{"formula": "K₂Li₂SiO₄", "sg": "P1̄, no. 2", "xc": "r2SCAN", "mean atomic volume [Å³/atom]": 13.1}
{"formula": "C4H8CuN2O4", "sg": "P21/c", "experiment": "volume = 8.43 Å³/atom (298 K, diffraction)", "xc": "r2SCAN+rVV10", "mean atomic volume [Å³/atom]": 8.0}
{"formula": "NiIrIn₂", "sg": "P4/mmm, no. 123", "xc": "r2SCAN", "mean atomic volume [Å³/atom]": 16.0}
{"formula": "Gd₂MgGe₂", "sg": "P4/mbm, no. 127", "experiment": "volume = 22.77 Å³/atom (diffraction)", "xc": "r2SCAN", "mean atomic volume [Å³/atom]": 22.9}
{"formula": "Li₄Co₅SnO₁₂", "sg": "C2/m, no. 12", "xc": "r2SCAN+U", "mean atomic volume [Å³/atom]": 9.3}
{"formula": "ZrTi3V8", "sg": "Cm", "xc": "r2SCAN", "mean atomic volume [Å³/atom]": 15.5}
{"formula": "CuTiTaS₄", "sg": "Imma, no. 74", "xc": "r2SCAN", "mean atomic volume [Å³/atom]": 18.0}
{"formula": "Ag3NbO4", "sg": "C2/c", "xc": "r2SCAN", "mean atomic volume [Å³/atom]": 15.4}
{"formula": "Ho2FeGa8", "sg": "P4/mmm", "xc": "r2SCAN", "mean atomic volume [Å³/atom]": 17.7}
{"formula": "GdAtCl₂", "sg": "C2/m, no. 12", "xc": "r2SCAN+rVV10", "mean atomic volume [Å³/atom]": 36.0}
{"formula": "Ca₂PdGa₃", "sg": "Cm, no. 8", "xc": "r2SCAN", "mean atomic volume [Å³/atom]": 20.7}
{"formula": "Sc₅Mg₂Rh₂Au", "sg": "P4/mbm, no. 127", "xc": "r2SCAN", "mean atomic volume [Å³/atom]": 20.9}